PET-OMAD-S (machine-learned potential) gives B5AsSb4 (R3m) a C44 of 63.72 GPa, a Voigt-Reuss-Hill Poisson ratio ν_VRH of 0.218, a H_V (empirical estimate) of 10.80 GPa, a longitudinal acoustic velocity (polycrystalline average) of 5.738 km/s, a polycrystalline shear wave velocity of 3.445 km/s and a Debye temperature Θ_D from the average sound velocity of 441.5 K.
When Co (Im-3m) is measured, the ordered moment is 1.7 μB (film, for Co). DFT (PBE) gives bcc Co a DOS near E_F (about ±0.2 eV) of 1.499 states/eV per atom, an average electron speed at the Fermi level of 3.193 10⁵ m/s, a spin polarisation near the Fermi level of -80.60 % and a maximum site-projected spin moment of 1.740 μ_B.
GFN1-xTB (tight binding) gives a two-dimensional (2D) nanosheet of Mo2SeS3 (uniaxial strain of -1.6% parallel to the shortest primitive vector) a calculated smallest valence-to-conduction band gap at the same k-point of 1.468 eV.
DFT (PBE) gives Al2InScN4 (P2/m) (biaxial ε_∥ = -2%, (001) plane) a longest Al–neighbour distance in the first coordination sphere of 2.101 Å and a strain along the (001) plane normal of 0.716 %.
DFT (PBEsol) predicts that Mo3WTaAs5 (P3m1) has a formation energy per atom of -0.26 eV per atom.
PET-OMat-S (machine-learned potential) predicts that W3VSi8 (C2/m) has a volume of 13.5 Å³ per atom.
DFT (PBE) predicts that AlScO3 (R32) (uniaxial [0001] strain of +1.2%) has a mean transverse normal strain of -0.272 %.
SevenNet-l3i5 (machine-learned potential) predicts that SnSi2O6 (C2) (biaxial ε_∥ = -1.2%, (100) plane) has a volume of 14.5 Å³ per atom.